First-principles data

Within GGA-PBE, a Te substitutional on Sb ($\mathrm{Te_{Sb}}$) (next to 2 Ga and 2 In) in ordered In$_{0.5}$Ga$_{0.5}$Sb (P1) (sublattice concentration 1/18) is found to have a calculated E$_{gap}$ (HOMO-LUMO) of 0.000 eV.

Within GGA-PBEsol, yttrium aluminum indium nitride (YAlIn$_2$N$_4$) (R-3m) (remark: doubtful: the cell and its end members may not have kept one structure) is found to have an alloy formation enthalpy from the R-3m parent compounds YIn$_3$N$_4$ and YAl$_3$N$_4$ of 73.19 meV per atom.

Within MACE-MPA-0 (machine-learned potential), a neutral O vacancy in HfSiO4 (I-4m2) (under +1% of biaxial strain in the (001) plane (on the ordered crystal's own axes), 24-atom cell, from the pure elements) is found to have an energy of formation of 5.74 eV.

In the lab, GaAs (F-43m) shows a volume of 22.59 Å³/atom (diffraction). SC16 gallium arsenide was studied in PET-OMAD-S+D3(BJ) (machine-learned potential), where its mean atomic volume equals 20.1 Å^3/atom.

A nanosheet of SnGeSeTe (Pmc2$_1$) (2L) was studied in PBE0@PBE, where its calculated smallest direct gap equals 1.966 eV.

When the (110) surface of InSb (F-43m) is measured, the ionisation energy is 4.84 eV (single crystal, (110) face, 1x1 surface). the (1 1 0) zinc blende indium antimonide surface (thickness t = 7.0 Å) was studied in r²SCAN, where its IP equals 4.80 eV.

Within LDA, intermetallic PtAu (P-6m2) is found to have an enthalpy of formation of 0.07 eV atom⁻¹.

Within CHGNet 0.3.0 (machine-learned potential), nickel copper oxide (NiCuO$_4$) (Imma) (remark: without LO-TO splitting) is found to have an ω$_{max}$(Γ) of 558 cm⁻¹.